Computed values

| compound | space group | system | theory | remark | result | experiment |
|---|---|---|---|---|---|---|
| layered hexagonal (held flat) GaN with Sc on 16.7% of the cation sites, with the dopants filling whole columns along c | - | stress-free, Ga40Sc8N48 cell | r2SCAN | - | lattice parameter a 3.382 Å; c 4.623 Å | - |
| layered hexagonal (held flat) GaN with Y on 16.7% of the cation sites | - | stress-free, one quasi-random Ga40Y8N48 cell | r2SCAN | not checked against measurements | lattice parameter a 3.420 Å; c 4.788 Å | - |
| wurtzite AlN with Lu on 33.3% of the cation sites | - | (0001) film at +2% biaxial strain, one quasi-random Al32Lu16N48 cell | r2SCAN | not checked against measurements | lattice parameter a 3.382 Å; c 5.010 Å | - |
| zincblende Al0.75Sc0.25N containing substitutional Mg (2.08 at.%, cation basis) and O (2.08 at.%, anion basis) | - | stress-free, one quasi-random Al35Sc12MgN47O cell | r2SCAN+rVV10 | not checked against measurements | lattice parameter a 4.494 Å | - |
| wurtzite GaN with In on 8.33% of the cation sites | - | (0001) film at +2% biaxial strain, one quasi-random Ga44In4N48 cell | r2SCAN+rVV10 | not checked against measurements | lattice parameter a 3.271 Å; c 5.163 Å | - |
| rock salt zirconium monophosphide | - | - | RPBE | - | lattice parameter a 5.319 Å | a = 5.27 Å (NaCl type) |
| perovskite SrTiO3 | - | (111) film clamped to the lattice of BaSnO3, space group Cc, pseudocubic axes a ≤ b ≤ c | r2SCAN+rVV10 | not checked against measurements | lattice parameter a 4.011 Å; b-axis length 4.029 Å; lattice constant c 4.029 Å; cell volume per formula unit 64.87 Å3; mean metal–anion–metal bridging angle between octahedra 167.0 deg; maximum deviation of the cell angles from 90° 2.9 deg | - |
| Mg/Ti co-doped zinc-blende GaN (8.33% Mg and 8.33% Ti, as fractions of cation sites) | - | stress-free, one quasi-random Ga40Mg4Ti4N48 cell | r2SCAN+rVV10 | not checked against measurements | lattice parameter a 4.514 Å | - |
| Lu-doped layered hexagonal AlN (8.33% of cation sites, layers held flat) | - | stress-free, one quasi-random Al44Lu4N48 cell | r2SCAN+rVV10 | not checked against measurements | lattice parameter a 3.341 Å; c 4.212 Å | - |
| polar orthorhombic (Pca21) ZrO2 with Nd on 6.25% of the cation sites and compensating vacancies on 1.56% of the O sites | - | (001) film at +2% biaxial strain, one quasi-random Zr30Nd2O63 cell | PBEsol | not checked against measurements | lattice parameter a 5.385 Å; b-axis lattice constant 5.175 Å; c 5.048 Å | - |
| B19 MoIr | Pmma, No. 51 | - | PBEsol | - | lattice parameter a 4.4115 Å; cell length b 2.7468 Å; lattice constant c 4.7935 Å | a = 4.429, b = 2.752, c = 4.804 Å (diffraction, on the paper's own axes) |
| perovskite BaTiO3 with 2 Nb for Ti and 1 Ba vacancy in 8 formula units | - | lowest arrangement found, stress-free, space group Cm, pseudocubic axes a ≤ b ≤ c | LDA | not checked against measurements | lattice parameter a 3.951 Å; b-axis length 3.951 Å; lattice constant c 3.966 Å; cell volume per formula unit 61.92 Å3; mean metal–anion–metal bridging angle between octahedra 174.3 deg; maximum deviation of the cell angles from 90° 0.2 deg | - |
| sphalerite-type Al0.83Sc0.17N with Y occupying 16.7% of the cation sublattice | - | stress-free, one quasi-random Al32Sc8Y8N48 cell | PBEsol | not checked against measurements | lattice parameter a 4.594 Å | - |
| Sc3Ni4Ge4 | Immm | axes a < b < c | r2SCAN | - | lattice parameter a 3.892 Å; cell length b 6.572 Å; lattice constant c 12.839 Å | - |
| Ruddlesden-Popper Sr3Hf2O7 | - | (001) film at -2% biaxial strain, space group C2/c, the ideal Ruddlesden-Popper cell's axes a ≤ b | r2SCAN+rVV10 | not checked against measurements | lattice parameter a 3.997 Å; b-axis length 3.997 Å; lattice constant c 21.363 Å; cell volume per formula unit 170.64 Å3; mean metal–anion–metal bridging angle between octahedra 158.1 deg; maximum deviation of the cell angles from 90° 0.2 deg | - |
| GaN (wurtzite), Nd content 4.17% of cation sites | - | stress-free, one quasi-random Ga46Nd2N48 cell | LDA | not checked against measurements | lattice parameter a 3.182 Å; c 5.175 Å | - |